Calculated properties

Y<sub>6</sub>Sb<sub>2</sub>TeSe<sub>3</sub> (space group C2/m, monoclinic) was studied in r2SCAN+rVV10, where its average volume per atom equals 26 Å3/atom.
Ir<sub>3</sub>GaAl<sub>2</sub> (space group P4/mmm, tetragonal) was studied in r2SCAN, where its average volume per atom equals 14 Å3/atom.
Within r2SCAN, LaMgIrGe<sub>2</sub> (space group I-4m2, tetragonal) is found to have an average volume per atom of 20 Å3/atom.
C8H14N2O7S2 (space group P2/c) was studied in r2SCAN+rVV10, where its average volume per atom equals 10 Å3/atom.
When Si (Fd-3m) is measured, the volume is 20.02 Å³/atom (298 K, diffraction). silicon (space group P2<sub>1</sub>/m, monoclinic) was studied in r2SCAN, where its average volume per atom equals 21 Å3/atom.
Within r2SCAN, Mg<sub>8</sub>Pt<sub>2</sub>In (space group C2/m, monoclinic) is found to have an average volume per atom of 21 Å3/atom.
Within r2SCAN, SrAu2Ga5 (space group C2/m) is found to have an average volume per atom of 20 Å3/atom.
lead(II) sulfate (space group Pnma, orthorhombic) was studied in r2SCAN, where its average volume per atom equals 15 Å3/atom.
Within r2SCAN+rVV10, Y4GeSbTe2 (space group P2/m) is found to have an average volume per atom of 28 Å3/atom.
Within r2SCAN, tau-boride Ni<sub>21</sub>Sn<sub>2</sub>B<sub>6</sub> is found to have an average volume per atom of 10 Å3/atom.
Ce<sub>2</sub>NpN<sub>2</sub>Se<sub>2</sub> (space group C2/m, monoclinic) was studied in r2SCAN, where its average volume per atom equals 22 Å3/atom.
Hf6Co5Pt (space group Cmmm) was studied in r2SCAN, where its average volume per atom equals 16 Å3/atom.
Within r2SCAN, HfZrPd6 (space group P63/mmc) is found to have an average volume per atom of 16 Å3/atom.
Within r2SCAN, La2ScZrPt2 (space group Ibam) is found to have an average volume per atom of 25 Å3/atom.
Within r2SCAN, TaFe<sub>2</sub>Ru (space group P4mm, tetragonal) is found to have an average volume per atom of 14 Å3/atom.
PbUBr<sub>6</sub> (space group C2/c, monoclinic) was studied in r2SCAN+rVV10, where its average volume per atom equals 37 Å3/atom.